Computed values

With r²SCAN+rVV10, we obtain for the tetragonal Se7 Y4 (103) surface (No. 111) a surface energy of 0.81 J/m².
With DFT-r2SCAN, we obtain for hexagonal Au3 Y7 (No. 186) a largest atomic moment of 0.25 μB, a magnetisation of 0.09 T and a size of the spin polarisation at Fermi level of 1 %.
Measurements on Au3 Rb3 Sb2 (R-3m) find a volume of 32.49 Å³/atom (diffraction). Calculations on rhombohedral Au3 Rb3 Sb2 (No. 166) with r²SCAN+rVV10 yield a volume of 32.2 Å³ per atom.
Calculations on the orthorhombic Be1 Nd2 O5 Sr1 (210) surface (No. 33) with DFT-r2SCAN (remark: with the H2O and NH3 split) yield an adsorption energy of H2O on a metal or metalloid ion less that of NH3 of -0.89 eV.
Calculations on the orthorhombic Cu3 In1 O6 (021) surface (No. 65) with DFT-r2SCAN yield an adsorption energy of Cl by r2SCAN of 0.68 eV.
With DFT-r2SCAN, we obtain for the tetragonal Eu2 O4 V1 (001) surface (No. 139) a surface energy of 1.02 J/m².
Calculations on monoclinic In1 Te5 (No. 8) with r²SCAN+rVV10 yield a net moment of 0.00 μB per atom.
With HSE06, as a correction to r²SCAN+rVV10, we obtain for the cubic ordered InSb0.75As0.25 (110) surface (No. 215) an ionisation energy by HSE06 of 4.85 eV and an electron affinity by HSE06 at the most stable face of 4.43 eV.
Calculations on tetragonal Ba3 Br2 Er2 O5 (No. 139) with DFT-r2SCAN yield a density of 6.55 g/cm³ and an energy above competing phases of -2 meV/atom.
With DFT-r2SCAN, we obtain for the tetragonal B2 Fe5 Si1 (102) surface (No. 140) a surface energy of 2.35 J/m².
Calculations on the (013) surface of VFe4 (Fmmm) with DFT-r2SCAN yield a surface energy of 2.58 J/m².
With r²SCAN+rVV10, we obtain for TiIn7Ga8Sb16 (I-42m) a volume of 31.3 Å³ per atom.
Calculations on cubic trimagnesium diphosphide (No. 206) with r²SCAN+rVV10 yield a bulk modulus of 63 GPa.
Calculations on the tetragonal Bi3 Cl4 O4 Sm1 (113) surface (No. 99) with DFT-r2SCAN yield a surface energy of 0.53 J/m².
Calculations on thiospinel CuZr2S4 with r²SCAN+rVV10 yield a bulk modulus of 99 GPa.
Calculations on the (10-1) surface of Zr6C3O2 (C2/m) with DFT-r2SCAN yield a work function of 2.88 eV.
Calculations on the hexagonal Ga3 Ir1 Ti2 (10-13) surface (No. 194) with DFT-r2SCAN yield a work function of 4.15 eV.
Calculations on tetragonal Cs1 Na1 Se1 (No. 129) with TDDFT on the F centre (PBE0, in an embedded cluster) yield a mean energy of the F centre's absorption band by TDDFT of 2.25 eV, a photon energy of the lowest part of the F centre's band by TDDFT of 2.15 eV and a splitting of the F centre's band by TDDFT of 0.14 eV.
Calculations on monoclinic Cd(C4H4N2)(SCN)2 (No. 11) with r²SCAN+D4 yield a bulk modulus of 11 GPa.
With HSE06, as a correction to r²SCAN+rVV10, we obtain for the (010) surface of wolframite-type ScTaO4 (P2/c) an ionisation energy by HSE06 of 8.16 eV and an electron affinity by HSE06 at the most stable face of 2.30 eV.
Calculations on alpha-NaFeO2-type SrHfN2 (No. 166) with r²SCAN+rVV10 yield a shear modulus of 126 GPa and a Young's modulus of 304 GPa.
Calculations on monoclinic calcium dioxide (No. 15) with DFT-r2SCAN yield a net moment of 0.00 μB per atom.
Calculations on a neutral O vacancy in HoTiO3Cl (C2/m) (O-rich) with DFT-r2SCAN yield a defect formation energy of 5.71 eV.
With DFT-r2SCAN, we obtain for the B33 nickel titanium (010) surface (remark: on (010), O next to Ti, H to Ni and Ti) a barrier to splitting adsorbed H2O in r2SCAN of 0.29 eV, an energy of H2O's fragments side by side in r2SCAN of -2.75 eV and a transition-state energy for splitting H2O in r2SCAN of -0.706 eV.